C4H8Cl4N3O2P3 (Cc): calculated and measured properties

### Volume
| source | value | notes |
|---|---|---|
| experiment | 13.67 Å³/atom | 120 K, diffraction |
| r2SCAN+rVV10 | 13.22 Å³/atom | calculated |